{"compound": "NbTaC", "space_group": "No. 2", "method": "PBEsol+DMFT", "theoretical band gap [eV]": 0.00}
{"compound": "CdCu₂GeS₂Te₂", "space_group": "No. 42", "method": "SevenNet-l3i5 (machine-learned potential)", "minimum optical phonon frequency ω_min at the Γ point (imaginary modes negative) [1/cm]": 40.65}
{"compound": "Al₂Co₂LaB", "space_group": "No. 123", "method": "PET-OMat-S (machine-learned potential)", "C44 [GPa]": 78.09, "ν_VRH": 0.271, "polycrystalline longitudinal sound velocity [km/s]": 5.629, "polycrystalline transverse sound velocity [km/s]": 3.157, "Debye temperature from elastic constants [K]": 420.8}
{"compound": "Au2B", "space_group": "P63/mmc", "method": "GGA-PBEsol", "minimum optical phonon frequency ω_min at the Γ point (imaginary modes negative) [1/cm]": 43.91, "phonon contribution to the basal-plane electrical resistivity at 300 K [μΩ·cm]": 15.31, "phonon resistivity ρph parallel to c at T = 300 K [μΩ·cm]": 10.92, "λep": 0.497, "electron MFP at 300 K [nm]": 7.673}
{"compound": "L12 MnNi₃", "system": "using the Ni₃Pd cell parameters", "experiment": "unstrained Ni0.75Mn0.25 (Pm-3m): saturation moment per atom 1.02 μB (atomically ordered)", "method": "LDA+SOC", "magnetic moment per atom [μB per atom]": 1.13}
{"compound": "SbGa₃N₃As", "space_group": "No. 8", "method": "GGA-PBEsol", "formation energy per atom [eV per atom]": 0.06}
{"compound": "CuAuZr₂", "space_group": "No. 139", "method": "GGA-PBEsol", "bulk elastic modulus [GPa]": 132}
{"compound": "In₂Ti₃", "space_group": "No. 166", "method": "DFT-LDA", "atomic volume [Å³ per atom]": 17.8}
{"compound": "ordered Mo₁.₅W₁.₅Pt", "space_group": "No. 155", "method": "SevenNet-l3i5 (machine-learned potential)", "minimum optical phonon frequency ω_min at the Γ point (imaginary modes negative) [1/cm]": 61.51}
{"compound": "AlPtTa", "space_group": "No. 74", "method": "HSEsol", "minimum optical phonon frequency ω_min at the Γ point (imaginary modes negative) [1/cm]": 62.92}
{"compound": "ZnCoEr", "space_group": "No. 74", "method": "HSE", "remark": "doubtful", "atomic volume [Å³ per atom]": 18.1}
{"compound": "Al₂MgO₄ spinel", "space_group": "No. 227", "system": "uniaxial strain ∥ [111]: +2.4%, transverse dimensions constant", "method": "r2SCAN+D3(BJ)", "strain energy [meV per atom]": 6.745, "σ_uniaxial (tensile > 0) [GPa]": 9.509}
{"compound": "Mg₂GeSiP₄", "space_group": "No. 82", "method": "GGA-PBEsol", "atomic volume [Å³ per atom]": 21.3}
{"compound": "NbZrSe₂Te₂", "space_group": "No. 10", "method": "DFT-LDA", "electronic density of states near the Fermi level (within about 0.2 eV) [states/eV per atom]": 0.513}
{"compound": "TaTi5C4Si2", "space_group": "P3m1", "method": "GGA-PBEsol", "atomic volume [Å³ per atom]": 11.9}
{"compound": "PbRhTiLi", "space_group": "No. 216", "system": "uniaxial strain ∥ [001]: -0.5%", "method": "WC", "theoretical band gap [eV]": 1.01}
{"compound": "ScZr4Ga", "space_group": "Cmmm", "method": "HSE12s", "theoretical band gap [eV]": 0.00}
{"compound": "GaInBSb₃", "space_group": "No. 9", "method": "r²SCAN", "crystallographic density Dx [g/cm³]": 5.868, "average nearest-neighbor distance [Å]": 2.445, "a [Å]": 7.266, "cell length b [Å]": 12.79, "c lattice constant [Å]": 7.158, "lattice parameter β (conventional cell) [degrees]": 107.5}
{"compound": "ZrV2", "space_group": "I4/mmm", "experiment": "ZrV2 (Fd-3m): volume 17.01 Å³/atom (diffraction)", "method": "r2SCAN+SOC", "atomic volume [Å³ per atom]": 16.6}
{"compound": "Zn₂BeHgS₄", "space_group": "No. 160", "method": "GGA-PBEsol", "Debye temperature from elastic constants [K]": 303.2}
{"compound": "ScZn2GaAl", "space_group": "Imm2", "system": "on the lattice of LaZn2GaAl", "method": "GGA-PBEsol", "electronic density of states near the Fermi level (within about 0.2 eV) [states/eV per atom]": 0.312}
{"compound": "ZnSiN₂", "space_group": "No. 122", "system": "(110)-plane biaxial strain: +2%", "method": "HSE", "atomic volume [Å³ per atom]": 10.5}
{"compound": "KRbAl2O4", "space_group": "I-4", "method": "GGA-PBEsol", "CBM effective mass [m_e]": 0.40}
{"compound": "ordered Sr₀.₅Ca₀.₅F₂", "space_group": "No. 141", "method": "r²SCAN", "static dielectric constant": 7.2}
{"compound": "ordered Sn₀.₆Si₀.₃Ge₀.₁", "space_group": "No. 160", "system": "uniaxial strain ∥ [11-20]: +1%", "method": "GFN1-xTB (tight binding)", "remark": "without LO-TO splitting", "maximum zone-center phonon frequency (no LO-TO splitting) [1/cm]": 371}
{"compound": "Ba2ScLiO4", "space_group": "P4/mmm", "method": "r²SCAN", "theoretical band gap [eV]": 2.33}
{"compound": "GaPt₂LaGe", "space_group": "No. 107", "method": "HSE", "theoretical band gap [eV]": 0.00}
{"compound": "Ba3Y", "space_group": "Cmmm", "method": "HSE", "minimum optical phonon frequency ω_min at the Γ point (imaginary modes negative) [1/cm]": 20.85}
{"compound": "Nb2Ru", "space_group": "P4/mmm", "method": "HSE", "atomic volume [Å³ per atom]": 16.3}
{"compound": "chalcopyrite SnZnP₂", "space_group": "No. 122", "experiment": "band gap 1.66 eV (chalcopyrite, at Γ)", "method": "SCAN+rVV10", "theoretical band gap [eV]": 1.10}
{"compound": "SnHf₂SSe₅", "space_group": "No. 8", "system": "uniaxial strain ∥ [010]: +3%", "method": "vdW-DF2", "strain energy [meV per atom]": 6.070, "σ_uniaxial (tensile > 0) [GPa]": 2.283}
{"compound": "CaCs₂I₄", "space_group": "No. 139", "method": "PET-MAD-S 1.6 (machine-learned potential)", "formation energy per atom [eV per atom]": -1.97}